| Compound | Symmetry | Method | Volume [Å³ per atom] | lab value |
|---|---|---|---|---|
| thallium(I) hexafluoroarsenate (TlAsF6) | R-3m, No. 166 | MS0 | 15.8 | - |
| TiAl | P4/mmm | OFR2 | 16.4 | - |
| CaS2 | Cmcm | SevenNet-l3i5 (machine-learned potential) | 23.7 | - |
| In4Ga2P3As3 | P3m1, No. 156 | PET-OMAD-S (machine-learned potential) | 25.0 | - |
| KRbNa2Cd2Te4 | C222, No. 21 | r²SCAN+D3(BJ) | 33.4 | - |
| SrMgAg2In2 | P-3m1 | HSE06 | 25.3 | - |
| 4H-zinc monosulfide | P63mc, No. 186 | Stillinger-Weber (force field) | 19.7 | volume 19.81 Å³/atom (4-layer polytype, diffraction) |
| rubidium silver zirconium fluoride (RbAgZrF6) | P312, No. 149 | r²SCAN | 20.1 | - |